First-principles data

* SrCaH3(BH4) (P21/c): DFT-r2SCAN volume per atom 10.9 Å3/atom
* CeRh3B (Pm-3m): DFT-r2SCAN volume per atom 14.9 Å3/atom [lab value: volume = 14.56 Å³/atom (diffraction)]
* AgScSn2S6 (silver scandium tin sulfide) (#146): DFT-r2SCAN volume per atom 23.1 Å3/atom
* CoS2 (Pnnm): DFT-r2SCAN volume per atom 14.4 Å3/atom [lab value: CoS2 (Pa-3): volume = 14.16 Å³/atom (295 K, diffraction)]
* rocksalt CsH: DFT-r2SCAN volume per atom 32.4 Å3/atom [lab value: volume = 32.40 Å³/atom (diffraction)]
* CePdSi3 (I4mm): DFT-r2SCAN volume per atom 17.9 Å3/atom
* Li5ReO6 (C2/m): r²SCAN+rVV10 volume per atom 8.4 Å3/atom [lab value: volume = 8.70 Å³/atom (diffraction)]
* Li2ZnSiO4 (#7): DFT-r2SCAN volume per atom 10.2 Å3/atom
* CsCl-type IrGa: DFT-r2SCAN volume per atom 13.9 Å3/atom [lab value: volume = 13.55 Å³/atom (diffraction)]
* CaNi4Ge2 (calcium nickel germanide) (#136): DFT-r2SCAN volume per atom 13.9 Å3/atom
* rocksalt KF: r²SCAN+rVV10 volume per atom 18.4 Å3/atom [lab value: volume = 19.11 Å³/atom (diffraction)]
* Ir-Pd-Cu-Sn compound IrPdCuSn (#216): DFT-PBE volume per atom 15.6 Å3/atom
* Sr-Pd-Ga compound SrPdGa3 (#63): DFT-r2SCAN volume per atom 20.1 Å3/atom
* Sc2In2Zr3N4 (scandium indium zirconium nitride) (#166): DFT-r2SCAN volume per atom 14.9 Å3/atom
* RaPd2P2 (radium palladium phosphide) (#129): DFT-r2SCAN volume per atom 21.8 Å3/atom
* CsAs4O6I (P6/mmm): optB86b-vdW volume per atom 19.8 Å3/atom
* Bi2MnO6 (bismuth manganese oxide) (#136): r²SCAN+U volume per atom 13.0 Å3/atom
* NaAlPo2 (I4/mcm): r²SCAN+rVV10 volume per atom 30.9 Å3/atom
* KCu5Te3 (potassium copper telluride) (#156): r²SCAN+rVV10 volume per atom 21.6 Å3/atom
* β-MnO2 (#136): DFT-r2SCAN volume per atom 9.2 Å3/atom [lab value: volume = 9.25 Å³/atom (diffraction)]
* ScHfV2Si2 (P-3m1): DFT-r2SCAN volume per atom 16.6 Å3/atom
* CuTa3O8 (copper tantalum oxide) (#15): DFT-r2SCAN volume per atom 11.6 Å3/atom
* Mg3V5B12 (P-6m2): DFT-r2SCAN volume per atom 9.3 Å3/atom
* defect chalcopyrite CdAl2S4 (#82): r²SCAN+rVV10 volume per atom 22.3 Å3/atom [lab value: volume = 22.82 Å³/atom (diffraction)]